First-principles data

formula; symmetry; expt.; method; result
Be1 Cd3 Se4; P-43m; -; r2SCAN+rVV10; volume 25.1 Å³ per atom
LiAsTeO6; P-31c; -; HSE06; "strongest infrared line in HSE06 565 cm⁻¹; strength of the strongest infrared line in HSE06 2365 km/mol per formula unit; strength per volume of all the infrared lines in HSE06 56.25 km/mol per Å³; share of the strongest infrared line in the strength of all, in HSE06 42 %; highest vibration at Γ, without the longitudinal shift, in HSE06 769 cm⁻¹"
grattarolaite (Fe3O3(PO4)); R3m; ordered moment = 4.3 μB (rhombohedral, non-centrosymmetric, powder, for Fe); r2SCAN+U; "largest atomic moment 3.85 μB; magnetisation 0.00 T; lead of parallel spins over the best other order -171 meV per magnetic atom"
Na4 Ni1 O4; P-1; -; r2SCAN+U; volume 12.9 Å³ per atom